PBE0 predicts that triclinic Sr16Hf7PoO32 (space group No. 2) (no spin) has a theoretical band gap of 4.4 eV.
r2SCAN meta-GGA gives trigonal Si19C20 (space group No. 157) a theoretical band gap of 2.1 eV.
G0W0 with spin-orbit coupling gives rhombohedral HgCd6Te7 (space group No. 146) a theoretical band gap of 1.2 eV.
r2SCAN meta-GGA predicts that trigonal HfZrTiN3 (space group No. 151) has a theoretical band gap of 0.0 eV.
HSE06 with spin-orbit coupling predicts that rhombohedral BiAlO3 has a theoretical band gap of 3.7 eV.
HSE06 hybrid DFT predicts that Na15SrO(CN2)7(OH) (space group Cm) has a theoretical band gap of 4.5 eV.
HSE06 hybrid DFT predicts that Be4Se3S (space group P3m1) has a theoretical band gap of 4.0 eV.
HSE06 hybrid DFT gives cubic PbF2 (space group No. 225) a theoretical band gap of 5.7 eV. In the lab, it shows a band gap of 5.0 eV (cubic).
HSE06 hybrid DFT gives triclinic Na2Cr2O7 (space group No. 2) a theoretical band gap of 4.1 eV.
HSE06 hybrid DFT gives orthorhombic PbCe2ThGe4O16 (space group No. 21) a theoretical band gap of 3.2 eV.
r2SCAN meta-GGA gives rhombohedral Y3Pt4 (space group No. 148) a theoretical band gap of 0.0 eV.
HSE06 hybrid DFT predicts that monoclinic Na2Sc2SnS6 (space group No. 12) has a theoretical band gap of 2.2 eV.
r2SCAN meta-GGA predicts that cubic MgPd6O8 (space group No. 225) has a theoretical band gap of 0.0 eV.
HSE06 hybrid DFT gives HfZr3O8 (space group P-42m) a theoretical band gap of 5.8 eV.
DD-RSH-CAM with spin-orbit coupling gives chalcopyrite GaAlAs2 a theoretical band gap of 2.0 eV.
r2SCAN meta-GGA predicts that orthorhombic KCuZrSe3 (space group No. 63) has a theoretical band gap of 0.5 eV. In experiments on it, the band gap is 0.9 eV (powder, diffuse reflectance).